At the PBEsol level, ordered Hf0.75Zr0.25 (#25) (at p = 2 GPa) shows a unit-cell parameter a of 3.153 Å, a b lattice parameter of 4.996 Å, a unit-cell edge length c of 5.448 Å, a theoretical density of 12.13 g/cm³, an average distance from each atom to its closest neighbor of 3.087 Å and a shortest center-to-vertex distance in the Hf coordination polyhedron of 3.085 Å.
According to PBE+U, Cd7NiO8 (cadmium nickel oxide) (#8) has a unit-cell parameter a of 12.50 Å, a b lattice parameter of 7.358 Å, a unit-cell edge length c of 5.689 Å and an interaxial angle β in the conventional cell of 90.10 degrees.
At the PBEsol level, ordered Cu3Al0.5Ga0.5 (#25) shows a unit-cell parameter a of 4.184 Å, a b lattice parameter of 5.154 Å, a unit-cell edge length c of 4.457 Å, a theoretical density of 8.258 g/cm³, an average distance from each atom to its closest neighbor of 2.561 Å and a shortest center-to-vertex distance in the Cu coordination polyhedron of 2.559 Å.
According to LDA, In4TeSe2S (Fmm2) (-4.5% biaxial strain in the (001) plane) has a unit-cell parameter a of 6.367 Å, a b lattice parameter of 10.69 Å, a unit-cell edge length c of 11.60 Å, a theoretical density of 6.533 g/cm³, an average distance from each atom to its closest neighbor of 2.715 Å and a shortest center-to-vertex distance in the Te coordination polyhedron of 2.781 Å.
At the PBEsol level, VHfCN (R3m) (-1% biaxial strain in the (0001) plane) shows a unit-cell parameter a of 3.045 Å, a unit-cell edge length c of 15.03 Å, a theoretical density of 10.54 g/cm³, an average distance from each atom to its closest neighbor of 2.125 Å, a shortest center-to-vertex distance in the Hf coordination polyhedron of 2.210 Å and a first-shell Hf bond distance (max.) of 2.217 Å.
At the PBE level, intermetallic Ho2Mn15Ir2 (#166) shows a unit-cell parameter a of 8.724 Å and a unit-cell edge length c of 11.77 Å.
At the PBEsol level, ordered Mg0.5Zn0.5O (#31) shows a unit-cell parameter a of 3.269 Å, a b lattice parameter of 5.472 Å, a unit-cell edge length c of 5.536 Å, a theoretical density of 4.081 g/cm³, an average distance from each atom to its closest neighbor of 1.948 Å and a shortest center-to-vertex distance in the O coordination polyhedron of 1.946 Å.
According to PBE, Nb3N2 (R-3m) (+2% biaxial strain in the (0001) plane) has a unit-cell parameter a of 3.177 Å, a unit-cell edge length c of 22.05 Å, a theoretical density of 7.929 g/cm³, an average distance from each atom to its closest neighbor of 2.189 Å, a shortest center-to-vertex distance in the Nb coordination polyhedron of 2.177 Å and a first-shell Nb bond distance (max.) of 2.235 Å.
According to PBE, K2AgLuCl6 (potassium silver lutetium chloride) (#225) (at p = 2 GPa) has a unit-cell parameter a of 10.38 Å, a theoretical density of 3.405 g/cm³, an average distance from each atom to its closest neighbor of 2.782 Å, a shortest center-to-vertex distance in the K coordination polyhedron of 3.671 Å, a first-shell K bond distance (max.) of 3.671 Å and a volumetric strain of -6.404 %.
At the PBEsol level, a nanosheet of ordered W0.5Mo0.5Te2 (uniaxially strained in-plane by +0.75%, normal to a shortest lattice vector) shows a unit-cell parameter a of 3.490 Å, a b lattice parameter of 6.097 Å, an average distance from each atom to its closest neighbor of 2.708 Å, a separation of the outermost nuclei along the surface normal of 3.604 Å, a shortest center-to-vertex distance in the W coordination polyhedron of 2.711 Å and a first-shell W bond distance (max.) of 2.713 Å.
According to PBEsol, intermetallic Fe6CoPt (#123) ((001) in-plane biaxial strain of +2%) has a unit-cell parameter a of 4.126 Å, a unit-cell edge length c of 5.610 Å, a theoretical density of 10.24 g/cm³, an average distance from each atom to its closest neighbor of 2.475 Å, a shortest center-to-vertex distance in the Fe coordination polyhedron of 2.455 Å and a first-shell Fe bond distance (max.) of 2.947 Å.
At the rev-vdW-DF2 level, SbAlO3 (#99) (at p = 0.5 GPa) shows a unit-cell parameter a of 3.589 Å, a unit-cell edge length c of 4.459 Å, a theoretical density of 5.689 g/cm³, an average distance from each atom to its closest neighbor of 1.910 Å, a shortest center-to-vertex distance in the O coordination polyhedron of 1.767 Å and a first-shell O bond distance (max.) of 1.883 Å.
At the r2SCAN level, cristobalite-type BPO4 shows a unit-cell parameter a of 4.354 Å, a unit-cell edge length c of 6.661 Å, a theoretical density of 2.782 g/cm³ and an average distance from each atom to its closest neighbor of 1.474 Å. Experiment gives BPO4 (I-4) a = 4.332, c = 6.64 Å (high-cristobalite type, X-ray diffraction) and a density of 2.81 g/cm³.
According to PBE, Ca2In2O5 (calcium indium oxide) (#46) ((001) in-plane biaxial strain of +0.5%) has a unit-cell parameter a of 15.30 Å, a b lattice parameter of 5.962 Å, a unit-cell edge length c of 5.804 Å, a theoretical density of 4.889 g/cm³, an average distance from each atom to its closest neighbor of 2.149 Å and a shortest center-to-vertex distance in the In coordination polyhedron of 2.056 Å.
At the r2SCAN level, rock-salt RbBr (at p = 0.5 GPa) shows a unit-cell parameter a of 6.852 Å, a theoretical density of 3.415 g/cm³, an average distance from each atom to its closest neighbor of 3.426 Å, a shortest center-to-vertex distance in the Br coordination polyhedron of 3.426 Å, a first-shell Br bond distance (max.) of 3.426 Å and a volumetric strain of -3.201 %. Experimentally, RbBr (Fm-3m) at ambient pressure has a = 6.85 Å. Experimentally, RbBr (cubic, Fm-3m) at ambient pressure has a density of 3.35 g/cm³ (298 K).
According to PBEsol, MnCo6Pt (P4/mmm) (remark: doubtful) has a unit-cell parameter a of 3.529 Å, a unit-cell edge length c of 7.055 Å, a theoretical density of 11.41 g/cm³ and an average distance from each atom to its closest neighbor of 2.456 Å.
At the PBE level, NiAs2O6 (#162) ((0001) in-plane biaxial strain of -1%) shows a unit-cell parameter a of 4.806 Å, a unit-cell edge length c of 4.514 Å, a theoretical density of 5.599 g/cm³, an average distance from each atom to its closest neighbor of 1.887 Å, a shortest center-to-vertex distance in the O coordination polyhedron of 1.858 Å and a first-shell O bond distance (max.) of 1.858 Å. When unstrained NiAs2O6 (P-31m) is measured, a = 4.758, c = 4.435 Å (neutron powder diffraction).
At the PBEsol level, RuNiGe4 (ruthenium nickel germanide) (#166) shows a unit-cell parameter a of 4.053 Å, a unit-cell edge length c of 20.12 Å, a theoretical density of 7.835 g/cm³, an average distance from each atom to its closest neighbor of 2.467 Å, a shortest center-to-vertex distance in the Ni coordination polyhedron of 2.445 Å and a first-shell Ni bond distance (max.) of 2.477 Å.
At the PBE level, Ag5CuSn2 (Pmm2) shows a unit-cell parameter a of 4.791 Å, a b lattice parameter of 5.927 Å, a unit-cell edge length c of 5.264 Å, a theoretical density of 9.336 g/cm³ and an average distance from each atom to its closest neighbor of 2.920 Å.
According to PBEsol, Ga5AlAs5Sb (P3m1) has a unit-cell parameter a of 4.046 Å, a unit-cell edge length c of 20.03 Å, a theoretical density of 5.099 g/cm³ and an average distance from each atom to its closest neighbor of 2.471 Å.
At the PBEsol level, ordered Ta0.5Nb0.5P (#7) ((001) in-plane biaxial strain of +1%) shows a unit-cell parameter a of 4.735 Å, a b lattice parameter of 4.735 Å, a unit-cell edge length c of 6.068 Å, a theoretical density of 8.904 g/cm³, an average distance from each atom to its closest neighbor of 2.517 Å and a shortest center-to-vertex distance in the Ta coordination polyhedron of 2.519 Å.
According to PBE, ScSb3Se3Te3 (Cm) has a unit-cell parameter a of 14.68 Å, a b lattice parameter of 4.057 Å, a unit-cell edge length c of 11.24 Å, a theoretical density of 5.126 g/cm³, an average distance from each atom to its closest neighbor of 2.746 Å and an interaxial angle β in the conventional cell of 94.55 degrees.
At the PBE+D3(BJ) level, AlBNAs (#187) shows a unit-cell parameter a of 3.254 Å, a unit-cell edge length c of 7.108 Å, a theoretical density of 3.228 g/cm³ and an average distance from each atom to its closest neighbor of 1.879 Å.
According to PBEsol, MnCdTe2 (manganese cadmium telluride) (#160) (at p = 0.5 GPa) (remark: not the ground state) has a unit-cell parameter a of 4.507 Å, a unit-cell edge length c of 21.76 Å, a theoretical density of 5.500 g/cm³, an average distance from each atom to its closest neighbor of 2.713 Å, a shortest center-to-vertex distance in the Te coordination polyhedron of 2.673 Å and a first-shell Te bond distance (max.) of 2.800 Å.
According to PBE+D3(BJ), BiSb3SeTe5 (#8) ((010) in-plane biaxial strain of +0.8%) has a unit-cell parameter a of 20.10 Å, a b lattice parameter of 4.238 Å, a unit-cell edge length c of 7.443 Å, a theoretical density of 6.816 g/cm³, an average distance from each atom to its closest neighbor of 2.979 Å and a shortest center-to-vertex distance in the Sb coordination polyhedron of 2.830 Å.
According to r2SCAN, α-PbMgNa2 has a unit-cell parameter a of 5.087 Å, a unit-cell edge length c of 10.10 Å, a theoretical density of 4.071 g/cm³ and an average distance from each atom to its closest neighbor of 3.131 Å. When it is measured, a = 5.11, c = 10.171 Å (293 K, diffraction).
At the PBEsol level, Ni3Sn2Sb2 (nickel tin antimonide) (#12) ((100) in-plane biaxial strain of +1%) shows a unit-cell parameter a of 12.02 Å, a b lattice parameter of 4.059 Å, a unit-cell edge length c of 5.363 Å, a theoretical density of 8.687 g/cm³, an average distance from each atom to its closest neighbor of 2.589 Å and a shortest center-to-vertex distance in the Sb coordination polyhedron of 2.620 Å.
According to PBE+D3(BJ), ordered Ta0.25Nb0.75S2 (#10) ((001) in-plane biaxial strain of +1%) has a unit-cell parameter a of 5.812 Å, a b lattice parameter of 3.358 Å, a unit-cell edge length c of 12.00 Å, a theoretical density of 5.149 g/cm³, an average distance from each atom to its closest neighbor of 2.470 Å and a shortest center-to-vertex distance in the S coordination polyhedron of 2.464 Å.
According to PBEsol, Zn2HgSeTe2 (#156) (at p = 4 GPa) has a unit-cell parameter a of 4.188 Å, a unit-cell edge length c of 10.41 Å, a theoretical density of 6.989 g/cm³, an average distance from each atom to its closest neighbor of 2.539 Å, a shortest center-to-vertex distance in the Hg coordination polyhedron of 2.573 Å and a first-shell Hg bond distance (max.) of 2.715 Å.
At the PBEsol level, KVO2 (potassium vanadium oxide) (#123) shows a unit-cell parameter a of 3.334 Å, a unit-cell edge length c of 4.466 Å, a theoretical density of 4.081 g/cm³ and an average distance from each atom to its closest neighbor of 2.233 Å.
According to PBEsol, GaIn2P2As (#156) has a unit-cell parameter a of 4.101 Å, a unit-cell edge length c of 10.11 Å, a theoretical density of 4.922 g/cm³, an average distance from each atom to its closest neighbor of 2.491 Å, a shortest center-to-vertex distance in the As coordination polyhedron of 2.445 Å and a first-shell As bond distance (max.) of 2.571 Å.
At the r2SCAN level, KLaTi2O6 (potassium lanthanum titanium oxide) (#225) shows a unit-cell parameter a of 7.803 Å, a theoretical density of 5.170 g/cm³ and an average distance from each atom to its closest neighbor of 2.112 Å.